DFT results

Compound & Space group & Functional & Remark & Theoretical E$_{g}$ [eV] & lab value \\
\hline
YRu2Ga3 & Cmcm & r²SCAN & - & 0.00 & - \\
VAgO$_{3}$ & P2$_{1}$/m, No. 11 & HSE06 & - & 2.90 & - \\
C$_{12}$H$_{17}$N$_{3}$O$_{3}$ & P-1, No. 2 & HSE06 & - & 2.76 & - \\
ZnCN3H6I3 & P1 & HSE06 & - & 3.69 & - \\
Fe$_{2}$Cd$_{2}$O$_{7}$ & Fd-3m, No. 227 & r2SCAN+U & - & 0.17 & - \\
KMn(CO3)(PO4) & P21 & HSE06 & - & 3.48 & - \\
Tm2(C2O4)3·6H2O & P-1 & HSE06 & 4f levels left out & 5.22 & - \\
Pa2InSb3 & P-4m2 & r2SCAN+rVV10 & - & 0.00 & - \\
Ga$_{8}$Pt$_{3}$Sr$_{3}$ & C2/m, No. 12 & r²SCAN & - & 0.00 & - \\
y-Y$_{2}$Si$_{2}$O$_{7}$ & - & GW (G0W0@r2SCAN) & - & 8.16 & - \\
FeNaF$_{3}$ & Cmcm, No. 63 & HSE06 & - & 3.77 & - \\
W$_{2}$ZnBa$_{3}$O$_{9}$ & C2, No. 5 & HSE06 & - & 0.88 & - \\
TiLa$_{2}$SrN$_{4}$ & Cmcm, No. 63 & HSE06 & - & 2.03 & - \\
Ru$_{2}$BaO$_{8}$ & C2/m, No. 12 & HSE06 & - & 1.08 & - \\
UCa$_{2}$S$_{4}$ & Pbam, No. 55 & r²SCAN & - & 0.53 & - \\
Pd$_{4}$LaSrGe$_{4}$ & P4/mmm, No. 123 & r²SCAN & - & 0.00 & - \\
MnZnTl$_{2}$F$_{6}$ & Fm-3m, No. 225 & r2SCAN+U & - & 3.29 & - \\
PbNaB$_{5}$O$_{9}$ & P2$_{1}$/c, No. 14 & HSE06 & - & 5.95 & - \\
CrK$_{2}$RbCl$_{6}$ & P2$_{1}$/c, No. 14 & r2SCAN+U+rVV10 & - & 3.06 & - \\
LaGa$_{3}$B$_{4}$O$_{12}$ & R32, No. 155 & HSE06 & - & 6.60 & - \\
SrTl$_{3}$K$_{3}$I$_{8}$ & R-3m, No. 166 & r2SCAN+rVV10 & - & 3.67 & - \\
BaAl$_{2}$O$_{7}$B$_{2}$ & R32, No. 155 & GW (G0W0@r2SCAN) & - & 8.01 & optical gap = 6.19 eV \\
ZnAgNaF$_{4}$ & Imma, No. 74 & HSE06 & - & 3.78 & - \\
NiPd2Pt2 & I4/mmm & HSE06 & - & 0.00 & - \\
LaAsO$_{4}$ & I4$_{1}$/amd, No. 141 & HSE06 & - & 6.10 & - \\
BaB$_{2}$O$_{5}$H$_{2}$ & P2/c, No. 13 & r²SCAN & - & 5.55 & - \\
V$_{2}$Cu$_{3}$Bi$_{4}$O$_{14}$ & P-1, No. 2 & HSE06 & - & 3.53 & - \\
TlPdPuS3 & Cmcm & HSE06 & - & 0.51 & - \\
GaCrMn$_{2}$ & Fm-3m, No. 225 & r²SCAN & - & 0.00 & - \\
TiURbTe$_{5}$ & Pmma, No. 51 & HSE06 & - & 0.00 & - \\
YGdRb$_{2}$O$_{4}$ & P-3m1, No. 164 & HSE06 & - & 5.20 & - \\
USm$_{3}$Rb$_{3}$S$_{8}$ & R-3m, No. 166 & r2SCAN+rVV10 & 4f levels left out & 0.91 & - \\